When HfAu4Cd [C2/m] is calculated with DFT (r2SCAN), the calculated band-gap energy is 0.00 eV.

When Sr2TeSeS2 [Pm] is calculated with rev-vdW-DF2, the calculated band-gap energy is 0.00 eV.

When Ti2Zr2O [P4/mmm] is calculated with DFT (PBEsol), the calculated band-gap energy is 0.00 eV.

When rhombohedral Sb [R-3m] is calculated with optB88-vdW, the calculated band-gap energy is 0.00 eV. Experiment gives Sb (amorphous) a band gap of 0.1 eV.

We ran hybrid DFT (HSE06) on MnPd8 [I4/mmm] (antiferromagnetic order between adjacent (001) planes) and found that its calculated band-gap energy is 0.00 eV.

When CoSeCl [C2/m] is calculated with PBEsol+DMFT, the calculated band-gap energy is 0.58 eV.

When hexagonal ZnTiO3 (R-3 atomic arrangement with 25% mixed pairs) is calculated with hybrid DFT (HSE06), the calculated band-gap energy is 4.83 eV. In experiments on ZnTiO3 (R-3), the band gap is 3.1 eV.

When RbPbBi [P63mc] is calculated with evGW0@PBEsol, the calculated band-gap energy is 0.38 eV.

When Mo2CrPtN [P4/mmm] is calculated with hybrid DFT (HSE06) (remark: doubtful), the calculated band-gap energy is 0.00 eV.

When ZnGeN2 [R3m] is calculated with hybrid DFT (HSE06), the calculated band-gap energy is 0.53 eV. Measurements on ZnGeN2 (Pna21) find a band gap of 3.4 eV (direct).

When Ga2AsSb [P3m1] is calculated with hybrid DFT (HSE06), the calculated band-gap energy is 0.00 eV. Experiment gives GaAs0.5Sb0.5 (alloy, F-43m) a band gap of 0.81 eV.

When HfVS2Se2 [P-3m1] is calculated with rVV10+SOC, the calculated band-gap energy is 0.00 eV.

When La2Mn4RhB4 [Fmmm] is calculated with DFT-LDA, the calculated band-gap energy is 0.00 eV.

We ran vdW-DF-cx on Co2Ag3Al3 [P4/mmm] (at 5 GPa) and found that its calculated band-gap energy is 0.00 eV.

When Cl [I-43m] is calculated with HSE06+D3, the calculated band-gap energy is 3.64 eV.

When In3AlAs2Sb2 [P-4m2] (at the lattice parameters of In3AlP2Sb2) is calculated with GW (G₀W₀@r2SCAN), the calculated band-gap energy is 0.98 eV.

When InAl2GaAs2Bi2 [Cm] is calculated with hybrid DFT (HSE06), the calculated band-gap energy is 0.19 eV.

We ran GW (G₀W₀@HSE06) on BaLiBi [P63/mmc] (under +1.8% shear between [0001] and [1-100]) and found that its calculated band-gap energy is 1.35 eV.

We ran DFT (r2SCAN) on MoRh2Pt [Pmm2] (under uniaxial strain of +0.75% in the [010] direction) and found that its calculated band-gap energy is 0.00 eV.

We ran TASK on Hf2ZrSn2Se10 [P-3m1] and found that its calculated band-gap energy is 1.19 eV.

When ZnAs2Te [R3m] is calculated with rev-vdW-DF2, the calculated band-gap energy is 0.40 eV.

We ran PBEsol+DMFT on C16Co2F24Se8 [P-1] and found that its calculated band-gap energy is 0.00 eV.

When V5MoC4 [P4/m] is calculated with v2-sregTM, the calculated band-gap energy is 0.00 eV.

When cubic ZnO2 (+3% uniaxial deformation along [111], cell otherwise fixed) is calculated with DFT-LDA, the calculated band-gap energy is 2.21 eV. As measured, ZnO2 (Pa-3) has a band gap of 4.6 eV (nanostructure, optical absorption).